Q: What does r2SCAN give for Os2CrGe (No. 225)?
A: The maximum local magnetic moment is 2.20 μB, the saturation magnetic polarisation Js is 0.00 T, the abs(P(EF)) is 0.0 % and the energy change from FM to the most stable non-FM ordering is -56 meV per magnetic atom.

Task: estimate the r2SCAN result for Li2BaOs2O7 (I4/mmm).
Answer: maximum local magnetic moment 1.00 μB and saturation magnetic polarisation Js 0.00 T

Task: estimate the r2SCAN result for Th2Ta2Fe15 (No. 166).
Answer: maximum local magnetic moment 2.83 μB, saturation magnetic polarisation Js 1.45 T, abs(P(EF)) 34 % and energy change from FM to the most stable non-FM ordering 184 meV per magnetic atom

Q: What does r2SCAN give for Li7Fe4S8 (Cm)?
A: The maximum local magnetic moment is 3.36 μB, the saturation magnetic polarisation Js is 0.03 T and the energy change from FM to the most stable non-FM ordering is -95 meV per magnetic atom.

Task: estimate the r²SCAN+rVV10 result for Mn2NiN (No. 139).
Answer: maximum local magnetic moment 2.80 μB, saturation magnetic polarisation Js 0.00 T, abs(P(EF)) 0.0 % and energy change from FM to the most stable non-FM ordering -127 meV per magnetic atom

Task: estimate the r²SCAN+U result for LiMgFeF6 (No. 7).
Answer: maximum local magnetic moment 4.04 μB, saturation magnetic polarisation Js 0.00 T and energy change from FM to the most stable non-FM ordering -38 meV per magnetic atom

Q: What does r²SCAN+U give for Ba3Y2Fe3O12 (No. 146) (remark: the magnetic order is undecided)?
A: The maximum local magnetic moment is 3.92 μB, the saturation magnetic polarisation Js is 0.00 T, the abs(P(EF)) is 0.0 % and the energy change from FM to the most stable non-FM ordering is -6 meV per magnetic atom.

Task: estimate the r²SCANh result for RbCrCl3 (No. 63).
Answer: maximum local magnetic moment 3.43 μB, saturation magnetic polarisation Js 0.00 T and energy change from FM to the most stable non-FM ordering -58 meV per magnetic atom

Task: estimate the r²SCAN+U result for KPbFe2O3F3 (No. 155).
Answer: maximum local magnetic moment 3.80 μB, saturation magnetic polarisation Js 0.00 T and energy change from FM to the most stable non-FM ordering -282 meV per magnetic atom

Task: estimate the r2SCAN result for SrCo2S2 (No. 139).
Answer: maximum local magnetic moment 1.89 μB, saturation magnetic polarisation Js 0.55 T, abs(P(EF)) 100 % and energy change from FM to the most stable non-FM ordering 8 meV per magnetic atom

Q: What does HSE06 give for LiMnAs (P4/nmm)?
A: The maximum local magnetic moment is 4.16 μB, the saturation magnetic polarisation Js is 0.00 T and the energy change from FM to the most stable non-FM ordering is -417 meV per magnetic atom.
Experimentally, it has an ordered moment of 3.72 μB (tetragonal, antiferromagnetic, for Mn, 1.6 K, neutron powder diffraction).

Task: estimate the r2SCAN result for Co9In2Ga8 (No. 123).
Answer: maximum local magnetic moment 0.74 μB, saturation magnetic polarisation Js 0.01 T and abs(P(EF)) 3 %

Task: estimate the r2SCAN result for Gd2MnFe3 (R-3m).
Answer: maximum local magnetic moment 7.61 μB, saturation magnetic polarisation Js 0.63 T, abs(P(EF)) 73 % and energy change from FM to the most stable non-FM ordering -189 meV per magnetic atom

Q: What does PBE give for GdCu2 (No. 74)?
A: The maximum local magnetic moment is 6.99 μB, the saturation magnetic polarisation Js is 0.00 T, the abs(P(EF)) is 0.0 % and the energy change from FM to the most stable non-FM ordering is -7 meV per magnetic atom.

Task: estimate the r2SCAN result for Yb3As2 (No. 148).
Answer: maximum local magnetic moment 0.09 μB, saturation magnetic polarisation Js 0.00 T and energy change from FM to the most stable non-FM ordering 10 meV per magnetic atom

Q: What does r²SCAN+U give for iron(III) oxyfluoride (FeOF) (No. 65)?
A: The maximum local magnetic moment is 3.96 μB, the saturation magnetic polarisation Js is 0.00 T and the energy change from FM to the most stable non-FM ordering is -201 meV per magnetic atom.
Measurements on FeOF (tetragonal, P42/mnm) find an ordered moment of 4.8 μB (for Fe, neutron diffraction).